Calculated properties

Formula, Symmetry, System, Theory, Remark, Result, experimental value
TiGe, "Pnma, no. 62", same cell size and shape as TiSi, PBEsol, -, mean density of states in a window of roughly ±0.2 eV centred on E_F 0.265 states/eV per atom, -
CuAsS, "P3̄m1, no. 164", -, optB86b-vdW, -, V/N 19.5 Å3/atom, "CuAsS (Pnma): volume = 19.35 Å³/atom (298 K, diffraction)"
hexagonal magnesium boronitride, -, +1% (112̄0) biaxial strain, r²SCAN, -, calculated E_gap 1.82 eV, -
aluminium (Al), -, +3.38% [001]/[110] shear strain, r²SCAN, -, average nearest-neighbour interatomic distance 2.791 Å; minimum first-shell coordination distance d_min of Al 2.791 Å; maximum first-shell Al–neighbour separation r_max 2.858 Å, -
AgGaSeTe, "I2₁2₁2₁, no. 24", -, HSE06, -, V/N 28.0 Å3/atom, -
Hg₂GeTe₄, "I4̄2m, no. 121", -, PBEsol+D3(BJ), doubtful: it includes the strain energy of another functional's geometry, E_f 0.05 eV atom⁻¹, -
Cs3Li3As2, R-3m, -, r²SCAN, without LO-TO splitting, highest optical phonon frequency at Γ 488 cm-1, -
In₄TeSe₂S, "Cm, no. 8", -4.5% (100) biaxial strain, r2SCAN+D3(BJ), -, a-axis length 17.84 Å; cell length b 3.880 Å; unit-cell parameter c 6.704 Å; theoretical density 5.617 g/cm^3; average nearest-neighbour interatomic distance 2.590 Å; minimum first-shell coordination distance d_min of Se 2.595 Å, -
Sc₂Ni₂Pb, "Immm, no. 71", -, HSE06, without LO-TO splitting, highest optical phonon frequency at Γ 255 cm-1, -
Ge₂BiSbS₅, "Cm, no. 8", -, PBEsol, -, V/N 23.2 Å3/atom, -
CuBiO₄, "I4̄, no. 82", -, PBEsol, without LO-TO splitting, highest optical phonon frequency at Γ 610 cm-1, -
CaGeC, "P4/nmm, no. 129", -, HSE06, -, mean density of states in a window of roughly ±0.2 eV centred on E_F 0.161 states/eV per atom, -
BaCaBeSb₂, "Cmc2₁, no. 36", -0.8% (100) biaxial strain, PBEsol, without LO-TO splitting, highest optical phonon frequency at Γ 371 cm-1, -
Ti₂MoS₄Se₂, "P6̄m2, no. 187", -, HSE06+D3(BJ), -, E_f -1.19 eV atom⁻¹, -
RbLaIn₂Cl₆, "R3, no. 146", +1.6% (101̄0) biaxial strain, LDA, -, calculated lowest direct bandgap 3.372 eV, -
SnMoS₃Te, "P3m1, no. 156", -, revTPSS, -, mean density of states in a window of roughly ±0.2 eV centred on E_F 0.127 states/eV per atom, -